{"compound": "BaPbO3 (barium metaplumbate)", "space_group": "Pm-3m, No. 221", "system": "on the lattice of BaMoO3", "method": "DFT-HSE06", "computed band gap [eV]": 0.8}
{"compound": "CrAl3O6", "space_group": "R3, No. 146", "system": "at 3 GPa", "method": "DFT-PBE", "volume [Å³ per atom]": 9}
{"compound": "AlSb (aluminum antimonide)", "space_group": "Cmcm, No. 63", "system": "-3% uniaxial strain along [010]", "method": "PET-OMat-S (machine-learned potential)", "energy relative to the unstrained cell [meV/atom]": 3.767, "uniaxial stress, positive in tension [GPa]": -1.712}
{"compound": "ordered AlSb0.25As0.75", "space_group": "P3m1, No. 156", "method": "DFT (LDA)", "transverse speed of sound in a polycrystal [km/s]": 3.103, "elastic Debye temperature [K]": 357.3}
{"compound": "ordered MgSe0.25Te0.75", "space_group": "Cm, No. 8", "system": "-1.5% biaxial strain in the (001) plane", "method": "DFT-PBE", "longest distance from Se to its first shell of neighbours [Å]": 2.651, "strain normal to the (001) plane [%]": 1.621}
{"compound": "ordered GeS0.25Se0.75", "space_group": "Pm, No. 6", "system": "-1.6% biaxial strain in the (001) plane", "method": "DFT (LDA)", "remark": "doubtful", "hole mass (harmonic mean over directions) [m_e]": 0.513}
{"compound": "wurtzite aluminum nitride", "space_group": "P63mc, No. 186", "system": "+2% uniaxial strain along [11-20]", "method": "DFT-r2SCAN", "hole mass (harmonic mean over directions) [m_e]": 0.677, "energy relative to the unstrained cell [meV/atom]": 4.308, "uniaxial stress, positive in tension [GPa]": 6.677}
{"compound": "Al (aluminum)", "space_group": "Im-3m, No. 229", "method": "DFT-PBE", "remark": "doubtful: the cell is unstable against strain in DFT", "elastic constant C11 [GPa]": 47.97, "elastic constant C12 [GPa]": 79.77, "elastic constant C44 [GPa]": 40.54}
{"compound": "YbCrMnBi2", "space_group": "P3m1", "system": "+1% biaxial strain in the (0001) plane", "method": "PET-OMat-S (machine-learned potential)", "remark": "doubtful: it relaxed to a cell whose proportions differ from the given one's by over 8%", "volume [Å³ per atom]": 27}
{"compound": "ordered GaSbSe0.5S0.5Te2", "space_group": "Imm2, No. 44", "method": "DFT-PBE", "volume [Å³ per atom]": 28}
{"compound": "Al2CO (aluminum monoxycarbide)", "space_group": "P-6m2, No. 187", "system": "at 3 GPa", "method": "GW (G0W0@PBE)", "computed band gap [eV]": 3.4}
{"compound": "PbCdSeTe", "space_group": "R3m, No. 160", "system": "-1% biaxial strain in the (0001) plane", "method": "DFT-PBE", "volume [Å³ per atom]": 29}
{"compound": "ordered Ge0.75Si0.25", "space_group": "Cm, No. 8", "system": "-1.5% biaxial strain in the (001) plane", "method": "Tersoff (force field)", "energy relative to the unstrained cell [meV/atom]": 5.432, "mean in-plane stress, positive in tension [GPa]": -2.684}
{"compound": "ZrGeO4 (zirconium germanate)", "space_group": "I41/a, No. 88", "system": "+2.25% uniaxial strain along [001]", "method": "DFT-PBEsol", "energy relative to the unstrained cell [meV/atom]": 3.735, "uniaxial stress, positive in tension [GPa]": 5.323}
{"compound": "Ti6GaBSb", "space_group": "P-6", "system": "-1% uniaxial strain along [0001]", "method": "DFT-PBE", "volume [Å³ per atom]": 16}
{"compound": "Ti6VC2N5", "space_group": "R3m, No. 160", "method": "DFT-PBEsol", "lattice constant a [Å]": 2.982, "lattice constant c [Å]": 50.97, "density [g/cm³]": 5.484, "mean distance to the nearest neighbour [Å]": 2.093, "shortest distance from V to its first shell of neighbours [Å]": 2.052, "longest distance from V to its first shell of neighbours [Å]": 2.091}
{"compound": "thortveitite (Sc2Si2O7)", "space_group": "C2/m", "system": "+2% biaxial strain in the (001) plane", "method": "DFT-PBEsol", "energy relative to the unstrained cell [meV/atom]": 6.193, "mean in-plane stress, positive in tension [GPa]": 4.474}
{"compound": "ordered GeS0.5Te0.5", "space_group": "Cm, No. 8", "method": "DFT-PBEsol", "remark": "doubtful: the gap is so narrow that the bands may be inverted", "mean electron effective mass [electron masses]": 0.11}
{"compound": "cuprite (cuprous oxide)", "method": "HSE03", "computed band gap [eV]": 2.0, "measured": "band gap 2.17 eV (cuprite, single crystal, 1.2 K, optical absorption)"}
{"compound": "HfZrGe2O8", "space_group": "C222", "method": "DFT-PBE", "density [g/cm³]": 5.906, "mean distance to the nearest neighbour [Å]": 1.951, "lattice constant a [Å]": 5.454, "lattice constant b [Å]": 10.27, "lattice constant c [Å]": 5.453, "mean distance from the Ge site to its 6 nearest neighbours [Å]": 1.949}
{"compound": "MgCu2ZrO4", "space_group": "P-6m2", "method": "rigid-ion Morse (force field)", "remark": "without LO-TO splitting", "highest zone-center phonon frequency [cm⁻¹]": 876}
{"compound": "face-centered cubic platinum", "method": "DFT-PBE", "volume [Å³ per atom]": 16, "measured": "volume 15.09 Å³/atom (diffraction)"}
{"compound": "PtCuAl2", "space_group": "P4mm, No. 99", "method": "EAM (force field)", "remark": "doubtful: it relaxed to a cell whose proportions differ from the given one's by over 8%", "elastic constant C44 [GPa]": 57.49, "Poisson's ratio (Hill average)": 0.337, "longitudinal speed of sound in a polycrystal [km/s]": 4.453, "transverse speed of sound in a polycrystal [km/s]": 2.207, "elastic Debye temperature [K]": 302.1}
{"compound": "IrNi3Ge2Si2", "space_group": "Pm", "system": "+3% biaxial strain in the (001) plane", "method": "PET-OMat-S (machine-learned potential)", "energy relative to the unstrained cell [meV/atom]": 15.51, "mean in-plane stress, positive in tension [GPa]": 5.772}